DFT results

Formula & Symmetry & System & Functional & Average volume per atom [Å3/atom] & experimental value \\
\hline
LaNi$_5$Ge$_2$ & Immm, orthorhombic & - & r2SCAN meta-GGA & 14.5 & - \\
Ge$_2$B$_2$As$_4$O$_{13}$ & Pba2, orthorhombic & - & HSE06 hybrid DFT & 17.7 & - \\
InSb$_3$O$_6$ & P2$_1$/c, monoclinic & - & r2SCAN+rVV10 & 15.8 & - \\
Ag₂MgSiTe₄ & #7 & - & r2SCAN meta-GGA & 31.3 & - \\
MgSi$_9$C$_9$ & P3m1, trigonal & - & DFT (PBEsol) & 10.6 & - \\
Ca3YO4 & R-3m & - & r2SCAN meta-GGA & 13.7 & - \\
MgZrO3 & R3c & - & r2SCAN meta-GGA & 11.5 & - \\
zinc-blende BeS & F-43m & - & r2SCAN+rVV10 & 14.3 & - \\
Hf$_{15}$SiO$_{32}$ & I-4, tetragonal & spin-paired calculation & r2SCAN meta-GGA & 11.1 & - \\
FeSi$_2$ & P4/mmm, tetragonal & - & r2SCAN meta-GGA & 12.2 & volume = 12.47 Å³/atom (diffraction) \\
TlBiTiSnO$_6$ & F-43m, cubic & - & r2SCAN meta-GGA & 12.8 & - \\
CsNdO$_2$ & P6$_3$/mmc, hexagonal & - & r2SCAN meta-GGA & 20.2 & volume = 20.03 Å³/atom (diffraction) \\